DFT results

Within vdW-DF-cx, BaRuN3 (C2/m) (remark: doubtful: the gap is so narrow that the bands may be crossed or inverted) is found to have a calculated lowest direct band-gap energy E_dir of 0.030 eV.
Mo2Ga2C (P6_3/mmc) was studied in SevenNet-l3i5 (machine-learned potential), where its bulk modulus equals 148 GPa. In experiments on it, the bulk modulus is 139 GPa (synchrotron X-ray diffraction in a diamond anvil cell).
C40 tantalum disilicide (P6_422) (uniaxial [11-20] strain of +2%) was studied in r2SCAN meta-GGA, where its DOS near EF (about ±0.2 eV) equals 0.321 states/eV per atom, its energy difference ΔE with respect to the unstrained lattice equals 6.248 meV atom⁻¹ and its uniaxial stress (tension positive) equals 6.817 GPa.
CaFeNiSi2 (I-4m2) ((001)-plane biaxial strain: -1%) was studied in MACE-MPA-0 (machine-learned potential), where its energy difference ΔE with respect to the unstrained lattice equals 1.665 meV atom⁻¹ and its mean in-plane normal stress in the tension-positive convention equals -1.738 GPa.
Ti7W6O30 (P3) was studied in vdW-DF3-opt1, where its average volume per atom equals 12.2 Å^3/atom.
MgMo5Se8 (F-43m) was studied in DFT (PBEsol), where its average volume per atom equals 21.1 Å^3/atom.
Within TASK, YCuO3 (Pm-3m) is found to have a DOS near EF (about ±0.2 eV) of 0.192 states/eV per atom.
In2Ga3Al3As8 (P3m1) (P3m1 ordering, 40% unlike pairs) was studied in GFN1-xTB (tight binding), where its relative energy vs. the P3m1 ordering with 20% heteroatomic pairs equals -3.915 meV atom⁻¹.
Within PET-MAD-S 1.6+D3(BJ) (machine-learned potential), MgZnSe2 (R3m) (+1.6% biaxial strain in the (10-10) plane) is found to have an energy difference ΔE with respect to the unstrained lattice of 3.548 meV atom⁻¹ and a mean in-plane normal stress in the tension-positive convention of 1.477 GPa.
Within WC, FeCuAl (P4/nmm) (spin-parallel state) is found to have a magnetization M of 0.65 μB/atom.
HfTa2Zn3 (P4/mmm) was studied in HSE06 hybrid DFT (remark: without LO-TO splitting), where its top zone-centre optical mode equals 216 cm-1.
KInSe2 (R-3m) was studied in DFT (PBEsol), where its E_f equals -0.85 eV per atom.
Na3Ba3As2Bi (P-62m) was studied in HSE06 hybrid DFT, where its calculated lowest direct band-gap energy E_dir equals 1.276 eV and its directionally averaged hole effective mass (harmonic mean) equals 0.305 m_0.
Within MACE-MPA-0 (machine-learned potential), Lu2AlNbO7 (Cm) (+0.8% biaxial strain in the (001) plane) is found to have an energy difference ΔE with respect to the unstrained lattice of 1.152 meV atom⁻¹ and a mean in-plane normal stress in the tension-positive convention of 1.588 GPa.
Sr2MnMoO6 (I4/m) was studied in MS0 (remark: doubtful), where its DOS near EF (about ±0.2 eV) equals 0.231 states/eV per atom, its electron spin polarization in an energy window around EF equals -99.48 % and its largest on-site spin moment equals 2.002 μB. Experimentally, Sr2MnMoO6 (P21/c) has an ordered moment of 4.17 μB (for Mn, 1.8 K, neutron powder diffraction).
Within r²SCAN+D3(BJ), C2H6Cl5SeTa (Cmc2_1) ((001)-plane biaxial strain: +1%) is found to have an average volume per atom of 17.4 Å^3/atom.
BaSrPb2Zn2N4 (Amm2) was studied in r²SCAN0, where its calculated bandgap energy equals 1.47 eV.
Within r2SCAN meta-GGA, W2ZnC (R-3m) is found to have a mass density of 14.22 g/cm3, an average distance from each atom to its closest neighbor of 2.298 Å, a unit cell dimension a of 2.903 Å, a unit cell dimension c of 21.37 Å and a mean bond length between the W site and its 3 nearest neighbours of 2.128 Å.
BaAu2 (Cmmm) was studied in DFT (PBEsol), where its Debye temperature (elastic) equals 146.4 K.
WTiCSi (R3m) was studied in PET-MAD-S 1.6 (machine-learned potential), where its wavenumber of the lowest-lying optical phonon at the Brillouin zone centre (negative if imaginary) equals 177.8 cm-1.
LaNbP2 (R-3m) was studied in r²SCAN-L, where its DOS near EF (about ±0.2 eV) equals 0.425 states/eV per atom and its mean magnitude of the group velocity on the Fermi surface equals 3.697 10⁵ m/s.
Within DFT (PBEsol), Sn3Cd2SeTe4 (R3m) is found to have a mass density of 6.846 g/cm3, an average distance from each atom to its closest neighbor of 3.027 Å, a unit cell dimension a of 4.332 Å, a unit cell dimension c of 52.39 Å and a mean bond length between the Cd site and its 6 nearest neighbours of 3.016 Å.
Within HSE06 hybrid DFT, ScMn2 (Fd-3m) (remark: doubtful: the cell isn't fully relaxed) is found to have a wavenumber of the lowest-lying optical phonon at the Brillouin zone centre (negative if imaginary) of -435.4 cm-1.
Y2PtZn (P4/mmm) (with the lattice vectors of Y2NiZn) was studied in SevenNet-l3i5 (machine-learned potential), where its elastic stiffness coefficient c44 equals 30.11 GPa, its Poisson's ratio (Voigt–Reuss–Hill average) equals 0.385, its longitudinal sound velocity vl (polycrystalline) equals 3.959 km/s, its polycrystalline transverse sound velocity equals 1.711 km/s and its Debye temperature (elastic) equals 208.0 K.